First-principles data

PET-OMat-S (machine-learned potential) run on HfNi2Si2 in I4/mmm finished: volume per atom = 13.5 Å^3/atom
r2SCAN+SOC run on Cu4 Te4 Zr1 in I-42m, tetragonal finished: volume per atom = 24.8 Å^3/atom
PBEsol run on Ge1 Si5 Ta2 V1 in C2, monoclinic finished: volume per atom = 14.0 Å^3/atom
PBEsol run on RbPSe3 in Immm finished: volume per atom = 29.7 Å^3/atom [experiment: RbPSe3 (P3121): volume 29.22 Å³/atom (100 K, diffraction)]
HSE06 run on Ag1 In2 Na1 Se3 Te1 in P1, triclinic finished: volume per atom = 31.0 Å^3/atom
HSE06 run on Cd1 Hg2 In3 Sb3 Se3 in Cm, monoclinic finished: volume per atom = 32.4 Å^3/atom
r2SCAN run on Nb1 Si2 Zr1 in P2_1/m, monoclinic finished: volume per atom = 16.4 Å^3/atom
PBEsol run on MgZn2In2O6 in R3m, -1% biaxial strain in the (11-20) plane finished: volume per atom = 12.6 Å^3/atom
PET-OMat-S (machine-learned potential) run on HfTiZrSn in P4mm finished: volume per atom = 21.0 Å^3/atom
r2SCAN run on Mg2Cd2HgSeTe4 in Cm, -2% biaxial strain in the (010) plane finished: volume per atom = 32.6 Å^3/atom
r2SCAN0 run on Sn7S2Se2Te3 in C2/m finished: volume per atom = 28.8 Å^3/atom
PET-OMat-S (machine-learned potential) run on Ag2 Ir1 Pd5 in P2/m, monoclinic finished: volume per atom = 15.7 Å^3/atom
r2SCAN+SOC run on Mo4 W1 in C2/m, monoclinic finished: volume per atom = 15.7 Å^3/atom
AM05 run on Ge3 Hf4 Si1 in Pm, monoclinic finished: volume per atom = 17.5 Å^3/atom
SG4 run on As4 Hg2 Si1 Sn1 in I-4, tetragonal, under biaxial strain of +2% in the (001) plane finished: volume per atom = 26.2 Å^3/atom
rev-vdW-DF2 run on In2 O8 Sn1 Te1 in Cmmm, orthorhombic, external pressure of 2 GPa finished: volume per atom = 12.5 Å^3/atom
PET-OMAD-S+D3(BJ) (machine-learned potential) run on S1 Zn1 in P3m1, trigonal, under biaxial strain of -0.5% in the (10-10) plane finished: volume per atom = 18.6 Å^3/atom [experiment: unstrained S1 Zn1 (16-layer polytype, P63mc): volume 19.78 Å³/atom (diffraction)]
r2SCAN run on B4 N5 Sc1 in I-4m2, tetragonal finished: volume per atom = 7.2 Å^3/atom
vdW-DF3-opt2 run on MgGa2 in P6/mmm finished: volume per atom = 18.5 Å^3/atom [experiment: MgGa2 (P63/mmc): volume 19.01 Å³/atom (diffraction)]
LDA run on Rh3 Sr2 Zn1 in R-3m, rhombohedral finished: volume per atom = 18.0 Å^3/atom
r2SCAN run on Co2Si in P-62m finished: volume per atom = 11.1 Å^3/atom [experiment: Co2Si (Pnma): volume 10.89 Å³/atom (diffraction)]
PBEsol+D3 run on Al1 B2 N3 in P3m1, trigonal, external pressure of 2.5 GPa finished: volume per atom = 7.3 Å^3/atom
r2SCAN run on SrPdAuSi2 in I-4m2 finished: volume per atom = 19.1 Å^3/atom
PET-OMAD-S (machine-learned potential) run on Al1 Ga1 Sc6 Si4 in C2/m, monoclinic, under biaxial strain of +0.8% in the (001) plane finished: volume per atom = 18.5 Å^3/atom
HSE06 run on HgGa2Se4 in P-42m finished: volume per atom = 26.3 Å^3/atom
HSE06+D3(BJ) run on Te3 Ti1 in P2_1/m, monoclinic finished: volume per atom = 24.7 Å^3/atom
PET-MAD-S 1.6 (machine-learned potential) run on As1 Ga1 In5 P1 Sb4 in Cm, monoclinic finished: volume per atom = 31.1 Å^3/atom
r2SCAN+D3(BJ) run on KZnAs in P63/mmc finished: volume per atom = 25.4 Å^3/atom [experiment: volume 26.43 Å³/atom (diffraction)]
EAM (force field) run on Al1 Cu1 Ni2 in P4/mmm, tetragonal (remark: doubtful: it relaxed to a cell whose proportions differ from the given one's by over 8%) finished: volume per atom = 12.5 Å^3/atom
PBEsol run on In1 N2 Sc1 in R-3m, rhombohedral, external pressure of 2 GPa finished: volume per atom = 11.7 Å^3/atom
PET-OMat-S (machine-learned potential) run on Cd5 Se1 Te4 in R3m, rhombohedral finished: volume per atom = 35.0 Å^3/atom
PET-OMAD-S (machine-learned potential) run on Zn3Sn2Te5 in C2/m finished: volume per atom = 25.7 Å^3/atom